First-principles data

We ran BEEF-vdW on orthorhombic Bi2 I4 O13 (#19) and found that its volume is 17.2 Å³/atom. In the lab, it shows a volume of 15.62 Å³/atom (163 K, diffraction).
We ran r²SCAN0 on MnSn2 (I4/mcm) and found that its lattice constant a is 6.957 Å and its lattice constant c is 5.531 Å. Measurements on MnSn2 (I4/mcm) find a = 6.66, c = 5.44 Å (CuAl2 type, X-ray diffraction).
We ran r²SCAN+D4 on orthorhombic Cl4 Cs2 Hg1 (#62) and found that its elastic constant C33 is 12.3 GPa, its elastic constant C44 is 1.8 GPa and its elastic constant C66 is 1.9 GPa.
When zinc-blende CdSe (#216) is calculated with DFT (PBE), the energy of formation is -0.63 eV/atom. When CdSe (P63mc) is measured, the formation enthalpy is -144 kJ/mol (at 298 K, from vapour pressures and emf measurements).
We ran DFT (PBEsol) on titanite-type CaSi₂O₅ and found that its lattice constant a is 6.357 Å, its lattice constant b is 8.392 Å, its lattice constant c is 6.575 Å and its cell angle β is 113.44 degrees. As measured, it has a = 6.342 Å (single crystal, single-crystal X-ray diffraction at room pressure, on the paper's own axes).
We ran DFT (PBE) on normal spinel MgAl₂O₄ and found that its static permittivity is 8.7. Experiment gives MgAl2O4 (Fd-3m) a static permittivity of 8.5 (spinel).
We ran r²SCAN0 on orthorhombic As1 Cr1 (#62) and found that its spin moment of Cr is 3.19 μB and its spin moment of As is 0.00 μB. In the lab, it shows an ordered moment of 1.67 μB (MnP type, for Cr, double helix).
We ran HSE06 hybrid DFT on FeSiO3 (Pbca) and found that its theoretical band gap is 3.28 eV.
When NaCl-type HoN is calculated with HSE06+D3, the lattice constant a is 4.800 Å. In experiments on it, a = 4.874 Å (NaCl type).
When CaGeO₃ perovskite (#62) is calculated with HSEsol, the bulk modulus is 214 GPa. When CaGeO3 (Pnma) is measured, the bulk modulus is 198 GPa (perovskite, isotropic aggregate).
We ran BLYP on rock-salt YbSe (#225) and found that its elastic constant C33 is 105 GPa, its elastic constant C44 is 28.0 GPa and its elastic constant C66 is 28.0 GPa.
When cubic KTaO₃ is calculated with MS2, the longitudinal speed of sound is 7.42 km/s, the transverse speed of sound is 4.36 km/s and the Debye temperature is 612 K. Measurements on KTaO3 (Pm-3m) find a Debye temperature of 594 K (cubic perovskite, from elastic constants, low-temperature limit).